First-principles data

With HSE06 hybrid DFT, we obtain for CuAu-ordered copper indium sulfide an E_form of -0.6 eV atom⁻¹. Experimentally, CuInS2 (I-42d) has a formation enthalpy of -221.7 kJ/mol, or -0.5744 eV/atom.
Calculations on HfTi2Ru4Al in Pmmm with GGA-PBEsol yield a N(E) within ~0.4 eV of E_F of 0.393 states/eV per atom, a G_Hill of 107.5 GPa, a Young's modulus E in the Hill approximation of 278.1 GPa, an E_mix (ref. Hf3Ru4Al and Ti3Ru4Al, both Pmmm) of 26.05 meV per atom, a ν_VRH of 0.293 and a longitudinal wave speed c_L in a polycrystal of 6.041 km/s.